Calculated properties

We ran r2SCAN meta-GGA on rhombohedral CsGeI3 and found that its polycrystalline shear modulus in the Voigt-Reuss-Hill approximation is 6.49 GPa, its Young's modulus E in the Hill approximation is 15.90 GPa, its c11 is 21.87 GPa, its c12 is 6.24 GPa and its c13 is 4.81 GPa.
When Pb2TiSnO6 (space group No. 123) is calculated with SevenNet-l3i5+D3(BJ) (machine-learned potential), the polycrystalline shear modulus in the Voigt-Reuss-Hill approximation is 85.18 GPa, the Young's modulus E in the Hill approximation is 217.1 GPa, the c11 is 280.3 GPa, the c12 is 95.08 GPa, the c13 is 100.5 GPa and the c33 is 289.8 GPa.
We ran MACE-MPA-0 (machine-learned potential) on cubic BaZrO3 (space group No. 221) (at a pressure of 4 GPa) and found that its polycrystalline shear modulus in the Voigt-Reuss-Hill approximation is 91.54 GPa, its Young's modulus E in the Hill approximation is 232.5 GPa, its c11 is 320.0 GPa, its c12 is 92.68 GPa, its c44 is 79.17 GPa and its Poisson's ratio ν_H in the Hill approximation is 0.270. Measurements on BaZrO3 (Pm-3m) at ambient pressure find a shear modulus of 103 GPa, a Young's modulus of 243 GPa and a Poisson's ratio of 0.31.
We ran MACE-MPA-0 (machine-learned potential) on Au (space group No. 225) and found that its polycrystalline shear modulus in the Voigt-Reuss-Hill approximation is 19.48 GPa, its Young's modulus E in the Hill approximation is 55.75 GPa, its c11 is 151.0 GPa, its c12 is 127.2 GPa and its c44 is 27.16 GPa. Measurements on it find a shear modulus of 28.5 GPa (fcc), a Young's modulus of 79 GPa, a C11 of 186 GPa (fcc, single crystal, 298 K), a C12 of 163.1 GPa (single crystal, 300 K, adiabatic) and a C44 of 42.4 GPa (fcc, single crystal, 300 K).
We ran MACE-MPA-0+D3(BJ) (machine-learned potential) on CSi3O8 (space group No. 5) and found that its polycrystalline shear modulus in the Voigt-Reuss-Hill approximation is 49.30 GPa and its Young's modulus E in the Hill approximation is 102.7 GPa.
When B2 YRh (space group Pm-3m) is calculated with DFT (PBEsol), the polycrystalline shear modulus in the Voigt-Reuss-Hill approximation is 37.36 GPa, the Young's modulus E in the Hill approximation is 101.7 GPa, the c11 is 166.2 GPa, the c12 is 100.2 GPa, the c44 is 40.60 GPa and the Poisson's ratio ν_H in the Hill approximation is 0.361.
We ran PET-MAD-S 1.6 (machine-learned potential) on B2CS (space group No. 160) and found that its polycrystalline shear modulus in the Voigt-Reuss-Hill approximation is 167.1 GPa, its Young's modulus E in the Hill approximation is 379.9 GPa, its c11 is 537.5 GPa, its c12 is 82.88 GPa, its c13 is 60.31 GPa and its c33 is 223.4 GPa.
When FePtNi3 (space group No. 107) is calculated with PET-OMat-S (machine-learned potential), the polycrystalline shear modulus in the Voigt-Reuss-Hill approximation is 79.67 GPa, the Young's modulus E in the Hill approximation is 210.6 GPa, the c11 is 329.8 GPa, the c12 is 105.4 GPa, the c13 is 164.4 GPa and the c33 is 244.9 GPa.
We ran PET-OMat-S (machine-learned potential) on NbMoCo6 (space group No. 123) and found that its polycrystalline shear modulus in the Voigt-Reuss-Hill approximation is 116.9 GPa, its Young's modulus E in the Hill approximation is 296.8 GPa, its c11 is 319.1 GPa, its c12 is 165.1 GPa, its c13 is 161.5 GPa and its c33 is 321.3 GPa.
When BaSe (space group No. 225) (same cell size and shape as BaS) is calculated with PET-OMat-S+D3(BJ) (machine-learned potential), the polycrystalline shear modulus in the Voigt-Reuss-Hill approximation is 24.97 GPa, the Young's modulus E in the Hill approximation is 65.43 GPa, the c11 is 142.6 GPa, the c12 is 14.91 GPa, the c44 is 11.70 GPa and the Poisson's ratio ν_H in the Hill approximation is 0.310.
When AuZn3 (space group No. 221) is calculated with MACE-MPA-0 (machine-learned potential), the polycrystalline shear modulus in the Voigt-Reuss-Hill approximation is 19.59 GPa, the Young's modulus E in the Hill approximation is 54.90 GPa, the c11 is 121.9 GPa, the c12 is 77.66 GPa, the c44 is 18.07 GPa and the Poisson's ratio ν_H in the Hill approximation is 0.401.
When MgSiN2 (space group P3m1) is calculated with DFT (PBE), the polycrystalline shear modulus in the Voigt-Reuss-Hill approximation is 81.67 GPa, the Young's modulus E in the Hill approximation is 207.0 GPa, the c11 is 284.5 GPa, the c12 is 102.4 GPa and the c13 is 63.24 GPa. In experiments on MgSiN2 (Pna21), the shear modulus is 113 GPa (powder) and the Young's modulus is 281 GPa (powder).
We ran SevenNet-l3i5 (machine-learned potential) on Fe7Ru (space group No. 229) and found that its polycrystalline shear modulus in the Voigt-Reuss-Hill approximation is 57.32 GPa, its Young's modulus E in the Hill approximation is 151.0 GPa, its c11 is 163.6 GPa, its c12 is 124.8 GPa and its c44 is 113.7 GPa.
We ran PET-OMAD-S (machine-learned potential) on GaVC2 (space group No. 156) and found that its polycrystalline shear modulus in the Voigt-Reuss-Hill approximation is 48.93 GPa, its Young's modulus E in the Hill approximation is 133.7 GPa, its c11 is 251.7 GPa, its c12 is 153.5 GPa, its c13 is 114.6 GPa and its c33 is 237.0 GPa.
We ran PET-OMat-S (machine-learned potential) on Fe2Pt3Ni3 (space group P4mm) and found that its polycrystalline shear modulus in the Voigt-Reuss-Hill approximation is 90.24 GPa, its Young's modulus E in the Hill approximation is 224.3 GPa, its c11 is 239.0 GPa, its c12 is 109.5 GPa, its c13 is 104.7 GPa and its c33 is 199.0 GPa.
When SnSiO3 (space group No. 8) is calculated with SevenNet-l3i5 (machine-learned potential), the polycrystalline shear modulus in the Voigt-Reuss-Hill approximation is 32.09 GPa, the Young's modulus E in the Hill approximation is 76.64 GPa, the Poisson's ratio ν_H in the Hill approximation is 0.194, the longitudinal sound speed in the polycrystalline material is 4.238 km s⁻¹, the v_t (polycrystal) is 2.611 km s⁻¹ and the Debye temperature (elastic) is 358.0 K.